Compound, Symmetry, Case, Functional, Remark, Result, experiment
RePt, "Pmma, orthorhombic", -, DFT-PBEsol, -, compression modulus 358 GPa, -
Cs₃RbI₄, "Pm3̄m, cubic", -, PBEsol0, -, calculated electronic band gap 5.53 eV, -
cristobalite-type BAsO4, I-4, -, DFT-r2SCAN, -, cell parameter a 4.495 Å; c-axis length 6.824 Å; D_calc 3.606 g/cm^3; average distance from each atom to its closest neighbor 1.508 Å; smallest first-neighbour distance of boron 1.471 Å; first-shell B bond distance (max.) 1.471 Å, "a = 4.458, c = 6.796 Å, density = 3.642 g/cm³"
BeZnS2, P3m1, -1.5% biaxial strain in the (0001) plane, DFT-PBEsol, -, Voigt–Reuss–Hill shear modulus 45.76 GPa; isotropic Young's modulus in the Voigt–Reuss–Hill (VRH) scheme 118.0 GPa; elastic tensor component C11 153.4 GPa; elastic tensor component C12 64.71 GPa; elastic tensor component C13 50.52 GPa, -
SrCd₂As₂, "P3̄m1, trigonal", -, PET-OMAD-S (machine-learned potential), without LO-TO splitting, highest-frequency Γ mode without LO–TO splitting 167 cm-1, -
AgPt, "P4/mmm, tetragonal", -, PET-OMAD-S (machine-learned potential), -, Debye temperature from elastic constants 252.8 K, -
zinc germanium dinitride, "R3̄m, rhombohedral", -, RPBE, doubtful, static dielectric constant 84.3, -
sulvanite-type copper niobium selenide, -, -, DFT-PBE, -, average volume per atom 23.4 Å³ per atom, -
MgZnSe₂, "R3̄m, rhombohedral", -, DFT-PBE, -, softest optical mode frequency at q = 0 (negative if unstable) 71.27 cm-1, -
AlBNAs, "R3m, rhombohedral", at 2 gigapascals, DFT-PBEsol, -, softest optical mode frequency at q = 0 (negative if unstable) 150.0 cm-1; directionally averaged lattice thermal conductivity κ_L at 300 K 151.5 W/m-K; 300 K lattice thermal conductivity (LTC) transverse to the c axis 177.6 W/m-K; lattice thermal conductivity κ_L along c at 300 K 99.32 W/m-K; direction-averaged lattice contribution to the thermal conductivity at 300 K with every element isotopically pure 152.9 W/m-K, -
L12 AuCu3, Pm-3m, at 12 GPa, DFT (LDA), -, density of states N(E) averaged over approximately E_F ± 0.2 eV 0.252 states/eV per atom, -
gallium(III) phosphide, -, -, DFT-PBEsol, -, Voigt–Reuss–Hill shear modulus 53.17 GPa; isotropic Young's modulus in the Voigt–Reuss–Hill (VRH) scheme 132.0 GPa; elastic tensor component C11 134.7 GPa; elastic tensor component C12 60.42 GPa; elastic tensor component C44 67.62 GPa; highest Γ-point phonon frequency of the simulation cell 359.3 cm-1, "shear modulus = 56 GPa (polycrystal, 298 K), Young's modulus = 140 GPa, C11 = 141.2 GPa (single crystal, 300 K), C12 = 62.1 GPa (298 K), C44 = 70.3 GPa (quoted from Yogurtcu et al. 1981)"